Calculated properties

YNbO4 (Cmc21), on the lattice of LaNbO4 by HSE06 -> computed E_gap 4.5 eV; vs lab value: unstrained YNbO4 (C2/c): optical gap = 4.4 eV (luminescence excitation spectrum)
hexagonal PdNi5 (P-6m2, hexagonal) by HSE06 -> computed E_gap 0.0 eV
L12 Mn3Pt (Pm-3m), -1.2% uniaxial strain along [110] by HSE06 -> mean atomic volume 16 Å^3/atom; vs lab value: unstrained Mn3Pt (Pm-3m): volume = 14.08 Å³/atom (diffraction)
trigonal TiPdB (P-3m1, trigonal) by r2SCAN -> density of states N(E) averaged over approximately EF ± 0.2 eV 0.369 states/eV per atom, ħω_p (directional average) 5.119 eV, ωp (basal plane) 6.130 eV, ħω_p,c 1.854 eV, directionally averaged resistivity–mean free path product 11.27 10⁻¹⁶ Ω m², basal-plane resistivity scaling figure of merit (ρ0λ) 7.892 10⁻¹⁶ Ω m²